According to PBE0-D3(BJ)//ωB97X-D3(BJ), the gas-phase dissociative electron attachment e⁻ + Fe(CO)4(OH2) → Fe(CO)3(OH2)⁻ (as loosely held pieces) + CO (remark: not checked against measurements; the double hybrid and the other functionals disagree; a ground state's spin is unsure) has a thermochemical threshold at 0 K of -0.17 eV. At the r²SCAN ΔSCF level, the (C_O + S_O) complex in alpha-quartz silicon(IV) oxide (charge 0, atom: Si with 3 O at 1.60 to 1.62 Å and 1 S at 2.23 Å, 2.2 Å from the defect) (remark: such values missed their lab check; the frozen core may make Si's shifts 10 to 20% too large; less sure, as charge may have moved towards the hole) shows a Si 2p BE shift vs. pristine crystal of -0.41 eV and a ΔE_B(Si 2p) due to final-state effects (vs. the pristine host) of -0.83 eV. According to r²SCAN-D4//rev-vdW-DF2, gaseous AlC6H13O3 in the saturated vapor over solid Al2(C4H7O3)2(Me)4 (C4H7O3 has SMILES COC(=O)C(C)[O-]) (hypothetical molecular crystal built by substitution into the Ga analogue's structure, P21/c, 2 f.u. per primitive cell) (remark: the same calculation in rev-vdW-DF2 missed its lab check on differences between like compounds; melting and decomposition are ignored; this method overstates metal-organics' vapor pressures, on average over tenfold) has a vapor mole fraction y_i at P_sat = 1 Torr of 0.0072. According to r²SCAN on HSE06 geometries, Ge_Si in Si2N2O (disilicon dinitride oxide) (Cmc21, no. 36) (charge -1, spin 1/2, about C1 symmetry, nucleus: Si with 1 O at 1.64 Å and 3 N at 1.67 to 1.73 Å, 3.01 Å from the atom with the most spin) (remark: this charge is never the stable one; the isotropic part lacks core polarization) has an A_iso(²⁹Si) of 7.24 MHz and a b(²⁹Si) (A∥ = a + 2b) of -1.19 MHz. At the r²SCAN + Landauer transport level, the Ti-decorated (10-12)[1-210] symmetric tilt grain boundary in hcp Ru (on Ru sites, solute coverage 5.84 atoms/nm²) (remark: this method missed its lab check on pure metals' clean boundaries; may not be converged) shows a solute contribution to the specific grain boundary resistance of 0.123 fΩ m², a specific resistance of 0.667 fΩ m², a 1 − T̄ (T̄ = mean electron transmission probability) of 53.7 % and a G/A (Landauer) of 0.8056 ×10¹⁵ S/m². At the r²SCAN+rVV10//rev-vdW-DF2 level, loss of one H atom from adsorbed CH3N to the surface, forming CH2N* and H*, on Si-terminated NbSi2(10-12) (remark: the same calculation in rev-vdW-DF2 missed its lab check; the surface itself rearranges) shows a reaction barrier measured from the adsorbed reactant of 0.98 eV. According to r²SCAN + a Boltzmann size-effect model, beta-WB (Cmcm) ((001) top surface, current in that plane and perpendicular to [100], single crystal with fully diffuse surfaces) (remark: not checked against measurements; its bulk resistivity comes from a calculation that missed its lab check) has a line resistivity at 295 K (5 nm CD, aspect ratio 1) of 28.0 uOhm cm, a line resistivity at 295 K (10 nm CD, aspect ratio 1) of 19.8 uOhm cm and a line resistivity at 295 K (20 nm CD, aspect ratio 1) of 15.8 uOhm cm. According to r²SCAN with a full core hole, an O atom (neighbours Ga at 1.80 Å (which has 4 O), Ga at 1.87 Å (4 O), Ga at 1.91 Å (5 O)) in non-crystalline In–Ga–Zn oxide with [In]:[Ga]:[Zn] = 1:2:1 (non-defective cell, melt-quench realization 1, spectrum broadened by 1 eV, photon energies calibrated using the experimental ZnO peak) (remark: not checked against measurements; a learned potential made the glass) has an O K-edge σ_abs at peak 1 of 2 of 1.44 Mb and an O K-edge XAS peak cross-section (peak 2 of 2) of 0.63 Mb. According to GGA-PBEsol, beta-MgPd3 (Pm-3m) (remark: not checked against measurements) has a dimensionless electron–phonon coupling λ_el-ph of 0.286, a transport EPC constant λ_tr of 0.303 and a logarithmically averaged phonon energy ħω_log of 12.9 meV. According to LAK on r²SCAN geometries, an In atom (bonded to 5 O; 3.46 Å from the defect) at interstitial H (charge +1; as a hydroxyl; nearest metals Zn at 2.6 Å, Zn at 2.6 Å, Zn at 2.7 Å, In at 2.9 Å and Ga at 3.1 Å) in InGaZnO4 (amorphous, quench rate = 270 K/ps) (remark: such values missed their lab check, which had only other elements; a learned potential made the glass) has a ¹¹⁵In quadrupolar coupling constant C_Q of 233 MHz. At the ωB97M-V/C-PCM//B3LYP-D4 level, the aqueous Ge(SiH3)(OH)2-SiH3 + H2F3⁻ reaction (Ge–Si cleavage, SiGe cluster model) (3 additional explicit water molecules, 1 M etchant, direct pathway without adduct formation) (remark: this method missed its lab check; the change with temperature is unreliable; ωB97M-V's barriers for Ge and SiGe are far above those from measured etch rates) shows a base-10 logarithm of the per-bond Eyring rate in s⁻¹ at 80 °C and an etchant concentration of 1 mol L⁻¹ of -9.9. At the PBE0-D3(BJ)//ωB97X-D3(BJ) level, the gas-phase dissociative electron attachment e⁻ + Sn(tBu)(NMe2)3 → Sn(tBu)(NMe2)2 + NMe2⁻ (remark: not checked against measurements) shows a thermochemical threshold at 0 K of 1.89 eV. According to DFT-LDA, the polar Pca2₁ phase of ZrO2 with 6.25 cat.% Y and compensating vacancies on 1.56% of O sites ((111) thin film, in-plane biaxial strain -2%, one Zr30Y2O63 quasirandom supercell, homogeneous ferroelectric switching along the Pbcm path in which O²⁻ penetrates the cation planes) (remark: the same calculation in r2SCAN+rVV10 missed its lab check; real films switch at far lower fields) has an ideal coercive field from the steepest point of the switching energy profile, forward of 14.5 MV/cm and a backward-switching intrinsic E_c, from the steepest gradient of the energy–polarization path of 13.4 MV/cm. At the PBEsol + Landauer transport level, substitutional Ir on the Al site at the 52.2° Σ75 (3 -4 0)/(2 -11 10) asymmetric grain boundary in CsCl-type IrAl (antisites at 2.98 at./nm² in the lowest-energy distribution found) (remark: the same calculation in r2SCAN missed its lab check on pure metals' clean boundaries; includes any change in the boundary's own structure; may not be converged) shows a solute contribution to the specific grain boundary resistance of -1.01 fΩ m². At the scalar-relativistic r²SCAN level, an isolated pair of neutral Ne and Sr atoms (lowest electronic state found, positive if the Sr end is positive) shows a dipole moment at R = 1.8 Å of -1.39 D, a dipole moment at R = 2 Å of -1.62 D, a dipole moment at R = 2.2 Å of -1.75 D, a dipole moment at R = 2.4 Å of -1.76 D, a dipole moment at R = 2.6 Å of -1.66 D and a dipole moment at R = 2.8 Å of -1.47 D. At the GGA-PBEsol level, Ruddlesden-Popper Sr3Ti2O7 ((001) film at +0.5% biaxial strain, space group I4/mmm, the ideal Ruddlesden-Popper cell's axes a ≤ b, single domain at 0 K and fixed strain) (remark: the same calculation in r2SCAN+rVV10 missed its lab check) shows a min. principal dielectric constant (static) of 28.2, a principal static dielectric constant ε_2 (ε_1 ≤ ε_2 ≤ ε_3) of 412 and a maximum static dielectric eigenvalue ε_max of 459. According to ωB97X-D3(BJ), gaseous AuCl(CO)⁻ (doublet, anion of: carbonylchlorogold) has an ω_harm (mode 1 of 6, numbered by increasing wavenumber) of 80 1/cm, an ω_harm (mode 2 of 6, numbered by increasing wavenumber) of 103 1/cm, an ω_harm (mode 3 of 6, numbered by increasing wavenumber) of 293 1/cm, an ω_harm (mode 4 of 6, numbered by increasing wavenumber) of 307 1/cm, an ω_harm (mode 5 of 6, numbered by increasing wavenumber) of 475 1/cm and an ω_harm (mode 6 of 6, numbered by increasing wavenumber) of 1845 1/cm. According to optB88-vdW//r²SCAN+rVV10, the reaction RuO4 → RuO3* + O* at a full inhibitor layer of thiophene (bound by thiophene → C4H3S* + ½ H2; 3.9 per nm²), less one molecule per cell, on TiN(100) (clean surface) (A = 1.78 nm² per cell) (remark: not checked against measurements; its electronic state is in doubt; other bonds change too) has an energy of the adsorbed products relative to the separated reactants of -6.01 eV. At the r²SCAN on r²SCAN+rVV10 geometries level, a surface Al atom (bonded to H and 3 N; 0.1 Å above the adsorbate-free surface's top heavy atom) beside reacted H2 (split into H (on N) and H (on Al)) on pristine AlN (10-10) facet (adsorbed at an areal density of 1.08/nm²) (remark: other products may be lower) shows a Bader atomic charge q(Al) in the electronic ground state of 2.35 e and a QTAIM charge of Al in the presence of the core hole, including the hole's charge of 2.52 e. At the r²SCAN+rVV10 level, a substrate-free HfO2 film 6 cation layers thick, cut parallel to the (001) plane of the tetragonal P42/nmc crystal (indexing cell 3.6 Å × 3.6 Å × 5.2 Å, H2O uptake of 3 per 25 Å² per side) (remark: not checked against measurements; the film left that phase as it relaxed, and what it became depends on the search; some molecules are loosely bound and turn easily; sensitive to the arrangement of H) shows a mean Bader charge of H2O bound to no cations (at the face with the higher vacuum level) of 0.00 e. At the HSE level, H interstitial in 3:1:1 (In:Ga:Zn) amorphous In-Ga-Zn oxide (remark: a learned potential made the glass; not checked against measurements; the RPA puts such levels lower in energy; some of its traps are shallow in r2SCAN, and may ionise in a larger cell) shows a standard deviation over sites of the Fermi level at which charge states +1 and -1 have equal formation energy of 0.20 eV and a spread (1σ) of the +1/-1 defect transition level over sites, once any downhill hop has occurred in each charge state of 0.21 eV. According to rev-vdW-DF2, L12 TiZn3 (Pm-3m) has a volume per atom of 14.8 Å^3/atom. As measured, TiZn3 (Pm-3m) has a volume of 15.20 Å³/atom (diffraction). At the r²SCAN level, an O atom (bonded to 2 Ga and 1 Zn; 3.52 Å from the defect) at an O vacancy (charge 0; the missing O was bonded to 3 Ga; nearest metals Ga at 1.4 Å, Ga at 1.6 Å, Ga at 2.3 Å, Zn at 3.2 Å and Ga at 3.3 Å) in amorphous GaZnO_x (Ga/Zn = 2/1) (remark: such values missed their lab check; a learned potential made the glass) shows a ¹⁷O quadrupole coupling C_Q (eQV_zz/h) of 6.14 MHz and an EFG tensor asymmetry of 0.57. According to GGA-PBEsol, the band of the bend of OH bonded to Ge and Hf (the higher in wavenumber of 2 such; one mode per cell) at the reacting site after the step O-H* + HfCl4 → O-HfCl3* + HCl on (2×1)-reconstructed Ge(100) surface with each dimer capped by one OH and one H and all OH on the same side of the row (in-plane cell area of 1.3 nm²) (remark: the product may have lower forms) has a harmonic vibrational frequency of 979 1/cm.